Simulation summary

Crystal  Space group  Case  Theory  Remark  Result  experiment
Mg2Si  P-62m  -  r2SCAN  -  formation energy -0.11 eV atom⁻¹  Mg2Si (Fm-3m): formation enthalpy -67 kJ/mol
CsYMnBr6  P312  (11-20) surface, 10.5 Å film  PBEsol  -  ionization potential 5.61 eV  -
tetragonal Ni$_6$FeGe  P4/mmm  -  PBEsol  -  a-axis lattice constant 3.514 Å; cell length c 6.997 Å  -
Nb3WS8  Cm  -  HSE06  -  N(E) within ~0.4 eV of E$_F$ 0.477 states/eV per atom  -
monoclinic Zn$_7$CdS$_7$Se  Pm  neutral missing S atom (site 1 of 7), 32 atoms per supercell  DD-RSH-CAM  -  calculated widest band gap in the vicinity of the Fermi level 2.753 eV; calculated energy of the lowest unoccupied state relative to the highest occupied state 2.753 eV  -
tetragonal In$_2$Pd$_4$Ca  P4$_2$/mnm  (100)-oriented surface, 7.8 Å thick film  r2SCAN+rVV10  -  vacuum work function 3.92 eV  -
orthorhombic SnGaMg$_{14}$  Amm2  neutral Mg interstitial, 32 atoms per supercell  r2SCAN  -  largest atomic shift in the host crystal 2.034 Å  -
Au4Si  C2221  (001) surface, 3.9 Å film  HSE06  doubtful: it includes the strain energy of another functional's geometry  surface energy γ 1.12 J m-2  -
tetragonal Mn$_5$Nb$_4$Zr  P4/mmm  (101)-oriented surface, 6.0 Å thick film  HSE06  doubtful: it includes the strain energy of another functional's geometry  surface energy γ 1.56 J m-2  -
La2NiAl4Ge2  I4/mmm  (100) surface, 8.5 Å film  HSE06  -  vacuum work function 3.51 eV  -
orthorhombic Cu$_2$GeS$_2$Te  Imm2  P-for-S substitution, 1 of 10 replaced  PBEsol  -  calculated energy of the lowest unoccupied state relative to the highest occupied state 0.000 eV  -
TaHfSi  -  (001)-cut slab, thickness: approx. 7 Å, indexing: ordered cell, substitution: Nb for outermost Hf  WC  -  N(E) within ~0.2 eV of E$_F$ 0.571 states/eV per atom  -
YbNiC2  Amm2  -  PBEsol  doubtful  minimum nearest-neighbour distance 1.356 Å  -
tetragonal Sc$_5$SiS$_4$  I4/m  (110)-oriented surface, 5.8 Å thick film  HSE12s  -  N(E) within ~0.2 eV of E$_F$ 0.354 states/eV per atom  -
monoclinic SnPb$_3$S$_4$  C2/m  (010)-oriented surface, 6.2 Å thick film  HSE03  -  calculated VBM–CBM gap 0.00 eV  -
monoclinic ZnSr$_2$GeN  P2$_1$/m  -  PET-OMat-S (machine-learned potential)  without LO-TO splitting  top zone-centre optical mode 546 cm^-1  -
tetragonal Ni$_2$TiSi$_2$  I4/mmm  neutral C interstitial defect, 25 atoms per supercell  r2SCAN  -  N(E) within ~0.4 eV of E$_F$ 0.564 states/eV per atom  -
orthorhombic Cd$_2$Mg$_2$S$_3$Se  Cmmm  neutral missing Cd atom, 32 atoms per supercell  HSE06  -  calculated widest band gap in the vicinity of the Fermi level 1.534 eV; calculated energy of the lowest unoccupied state relative to the highest occupied state 0.000 eV  -
rhombohedral NbLiO$_3$  R3c  Ge-for-Nb substitution, 1 of 8 replaced  HSE06  doubtful: it includes the strain energy of another functional's geometry  ΔE$_{sub}$ 7.27 eV  -
trigonal Al$_6$P$_2$As$_3$Sb  P3m1  Sn-for-As substitution (site 3 of 3), 1 of 9 replaced  HSE06  -  ΔE$_{sub}$ 2.64 eV  -
tetragonal Pt$_3$Fe  P4/mmm  Na-for-Fe substitution, 1 of 8 replaced  PBEsol+DMFT  -  highest long-lived on-site d-electron moment in the paramagnetic (PM) phase 2.928 μB; highest instantaneous on-site magnetic moment of the d electrons 3.061 μB  -
triclinic Sn$_3$ZrSe$_8$  P$\bar{1}$  Cr-for-Sn substitution (site 1 of 2), 1 of 6 replaced  r2SCAN+rVV10  doubtful: the moment doesn't fit the electron count, so bands are partly filled on this k-mesh  cell spin magnetic moment 2.623 μB; maximum atom-resolved spin moment 2.966 μB  -
AgCu9  Cmmm  -  SevenNet-0 (machine-learned potential)  -  lowest zone-centre optic mode frequency (negative when imaginary) 82.69 cm^-1  -
monoclinic Pd$_2$Co$_2$Ti$_3$As$_4$  Pm  Ir-for-Pd substitution (10-fold site), 1 of 6 replaced  HSE06  -  ΔE$_{sub}$ 0.65 eV  -
tetragonal FeMnS$_2$  P$\bar{4}$m2  two-dimensional structure, thickness of 2 layers  HSEsol  -  N(E) within ~0.2 eV of E$_F$ 0.345 states/eV per atom; spin polarization ratio near the Fermi energy 97.26 %; maximum atom-resolved spin moment 3.893 μB  -
cubic OsLaRb$_2$O$_6$  Fm$\bar{3}$m  Sc-for-La substitution, 1 of 4 replaced  HSE06  -  ΔE$_{sub}$ 1.00 eV  -
tetragonal Y$_2$Ge$_3$N$_4$O$_3$  P$\bar{4}$2$_1$m  (100)-oriented surface, 11.7 Å thick film  r2SCAN  -  ionization potential 5.52 eV  -
rhombohedral CoAuO$_2$  R$\bar{3}$m  (10$\bar{1}$0)-oriented surface, 8.3 Å thick film  PBEsol  doubtful  surface energy γ 1.82 J m-2  -
hexagonal NbTa$_2$ZrN$_4$  P$\bar{6}$m2  neutral H interstitial defect, 32 atoms per supercell  HISS  -  N(E) within ~0.4 eV of E$_F$ 0.169 states/eV per atom  -
cubic InNiLi$_2$  F$\bar{4}$3m  Zn-for-Li substitution (next to 4 Li and 4 Ni), 1 of 16 replaced  PBEsol  -  ΔE$_{sub}$ -0.35 eV  -
tetragonal CoCr$_2$  I4/mmm  (101)-oriented surface, 9.4 Å thick film  r2SCAN  -  calculated VBM–CBM gap 0.00 eV  -
monoclinic HfCaSiO$_5$  C2/c  Bi-for-Si substitution, 1 of 4 replaced  DD-PBE0  doubtful  calculated widest band gap in the vicinity of the Fermi level 2.645 eV  -